First-principles data

With DFT-LDA, we obtain for Sb2Se3 (space group P21/m, no. 11) (remark: doubtful: it relaxed to a cell whose proportions differ from the given one's by over 8%) a mean atomic volume of 26.8 A^3/atom. In experiments on Sb2Se3 (Pnma), the volume is 26.92 Å³/atom (diffraction). Calculations on ZnGaAlS2O2 (space group C2) (-1% biaxial strain in the (001) plane) with MACE-MPA-0 (machine-learned potential) yield a mean atomic volume of 16.5 A^3/atom. With DFT-LDA, we obtain for SrCaI3Br (space group C2/m, no. 12) a mean atomic volume of 37.4 A^3/atom. With TM, we obtain for Zr4N (space group Pm-3m, no. 221) a mean atomic volume of 18.8 A^3/atom. Calculations on TiInSeS (space group R3m, no. 160) with r²SCAN yield a mean atomic volume of 22.2 A^3/atom. Calculations on δ-AuSn (+0.5% uniaxial strain along [0001]) with HSE12 yield a mean atomic volume of 22.9 A^3/atom. Experimentally, unstrained AuSn (P63/mmc) has a volume of 22.35 Å³/atom (diffraction). With DFT-LDA, we obtain for GeSe (space group Cmcm) a mean atomic volume of 24.8 A^3/atom. Experimentally, GeSe (Pnma) has a volume of 22.57 Å³/atom (diffraction). With PET-OMat-S (machine-learned potential), we obtain for MgZn4S3Te2 (space group Imm2, no. 44) (-1% uniaxial strain along [100]) a mean atomic volume of 24.3 A^3/atom. Calculations on Ba6Sr2MgCa3 (space group Imm2, no. 44) (-0.75% uniaxial strain along [100]) with HSE yield a mean atomic volume of 54.6 A^3/atom. With DFT-LDA, we obtain for YPdAs (space group F-43m, no. 216) a mean atomic volume of 20.2 A^3/atom. Calculations on Ti3Ir2NiAl3 (space group P-62m, no. 189) with optB88-vdW yield a mean atomic volume of 15.0 A^3/atom. With HISS+SOC, we obtain for Al7As2Sb5 (space group R3m, no. 160) a mean atomic volume of 27.1 A^3/atom. Calculations on MgZn4Al2 (space group C2/m, no. 12) with GGA-PBEsol yield a mean atomic volume of 16.0 A^3/atom. With N12, we obtain for In2Ga3As3Sb2 (space group R3m, no. 160) a mean atomic volume of 27.2 A^3/atom. With DFT-LDA, we obtain for W2Nb (space group Cmcm, no. 63) a mean atomic volume of 16.0 A^3/atom. With r2SCAN+rVV10, we obtain for MnRh2 (space group C2/m) (remark: not the ground state) a mean atomic volume of 13.7 A^3/atom. With HSEsol, we obtain for WTiSn2S8 (space group C2/m, no. 12) a mean atomic volume of 21.6 A^3/atom. With WC, we obtain for ScAlN2 (space group R-3m) a mean atomic volume of 9.8 A^3/atom. With HSE, we obtain for Ga5AlP4Sb2 (space group Pmm2, no. 25) (+1.5% biaxial strain in the (001) plane) a mean atomic volume of 23.4 A^3/atom. Calculations on ScHfAu4 (space group P4/mmm, no. 123) with HSE yield a mean atomic volume of 18.3 A^3/atom. Calculations on Bi3AlO (space group Pm-3m, no. 221) with MACE-MPA-0 (machine-learned potential) yield a mean atomic volume of 26.0 A^3/atom. With PET-OMAD-S (machine-learned potential), we obtain for Cd3Mg2SeTe4 (space group I-4m2, no. 119) a mean atomic volume of 32.3 A^3/atom. With PBEsol+D3(BJ), we obtain for AgNO3 (space group P21212, no. 18) a mean atomic volume of 12.5 A^3/atom. As measured, AgNO3 (Pbca) has a volume of 12.97 Å³/atom (diffraction). Calculations on Lu3As2S (space group P-3m1) with MACE-MPA-0 (machine-learned potential) yield a mean atomic volume of 21.9 A^3/atom.